First-principles data

Within r2SCAN, SnIn<sub>2</sub>Te<sub>5</sub> in P1 is found to have a highest zone-centre vibration of the computed cell of 182.6 cm⁻¹.
PtSiO3 in C2/m was studied in HSE06, where its calculated band gap equals 2.83 eV.
VAu<sub>3</sub>S<sub>3</sub>Se in R3m was studied in PBEsol (remark: doubtful), where its static permittivity equals 10.2.
Within PBEsol, ZrAl3-type Pd3In in I4/mmm (-1% biaxial strain in the (100) plane) (remark: without LO-TO splitting) is found to have a top optical phonon of 214 cm⁻¹.
NaC in Immm was studied in HSE06, where its energy of formation equals 0.19 eV per atom. When Na2C2 (I41/acd) is measured, the formation enthalpy is 17.16 kJ/mol (298 K).
AuYBa<sub>2</sub>O<sub>6</sub> in Fm-3m was studied in LDA, where its volume equals 14.1 Å³ per atom.
Within AM05, ordered Ba<sub>0.5</sub>Sr<sub>0.5</sub>Si<sub>2</sub> in F-43m is found to have an energy of formation of -0.26 eV per atom.
Within WC, W4VN5 in P-6m2 is found to have a calculated band gap of 0.00 eV.
Within r2SCAN, CrCa<sub>2</sub>SbO<sub>6</sub> in C2/m is found to have a lowest optical phonon at the zone centre (negative if imaginary) of 99.35 cm⁻¹.
Within HISS, orthorhombic NiGe in Pnma is found to have a calculated band gap of 0.00 eV.
Ta3Si2 in P4/mbm was studied in r2SCAN, where its density of states within about 0.4 eV of the Fermi level equals 0.484 states/eV per atom and its highest zone-centre vibration of the computed cell equals 482.4 cm⁻¹.
Within PET-MAD-S 1.6 (machine-learned potential), L12 PdCu3 in Pm-3m (at 1.5 GPa) is found to have a volume of 12.2 Å³ per atom. Experimentally, PdCu3 (Pm-3m) at ambient pressure has a volume of 12.56 Å³/atom (diffraction).
ordered Na<sub>0.5</sub>Rb<sub>0.5</sub>BiO<sub>2</sub> in C2 was studied in HSE06, where its calculated band gap equals 3.10 eV.
Within TM, ordered Ga<sub>0.75</sub>Al<sub>0.25</sub>As<sub>0.5</sub>Sb<sub>0.5</sub> in Pmm2 (-0.8% biaxial strain in the (100) plane) is found to have a volume of 25.2 Å³ per atom.
Within HSE06, SrMgPt2Si2 in P-3m1 is found to have an energy of formation of -0.91 eV per atom.
Within vdW-DF2, BaMgAsF in P4/nmm is found to have a volume of 25.0 Å³ per atom.
La2OS2 in Ibam was studied in PBEsol, where its energy of formation equals -2.71 eV per atom.
AuNa<sub>2</sub>KO<sub>2</sub> in Pnnm was studied in r²SCAN50+SOC, where its calculated smallest direct gap equals 6.337 eV.
Within r2SCAN, chalcopyrite SnZnAs<sub>2</sub> in I-42d (-0.5% biaxial strain in the (001) plane) is found to have a volume of 25.2 Å³ per atom. When unstrained SnZnAs2 (I-42d) is measured, the volume is 25.04 Å³/atom (diffraction).
Within PBEsol, Mg<sub>4</sub>PbTeS<sub>2</sub>Se<sub>2</sub> in Cm is found to have a static permittivity of 25.2.
rhombohedral FeLaO<sub>3</sub> was studied in LDA, where its density of states within about 0.2 eV of the Fermi level equals 0.475 states/eV per atom, its spin polarisation near the Fermi level equals -50.31 % and its largest spin moment on one atom equals 3.493 μB. When FeLaO3 (Pnma) is measured, the ordered moment is 4.65 μB (for Fe, 43 K, neutron powder diffraction).
ZnPtTiMg in F-43m was studied in HSE06, where its bulk modulus equals 131 GPa.
Mg3HfZr2Ir3Al3 in Imm2 was studied in HSE06, where its mean distance from Hf to its 8 nearest neighbours equals 2.767 Å.
Within HSE06, Mo<sub>3</sub>VN<sub>4</sub> in P-3m1 is found to have a density of states within about 0.2 eV of the Fermi level of 0.300 states/eV per atom, a shear modulus (Hill average) of 258.0 GPa, a Young's modulus (Hill average) of 633.2 GPa, an elastic constant C11 of 686.0 GPa, an elastic constant C12 of 222.2 GPa and an elastic constant C13 of 207.6 GPa.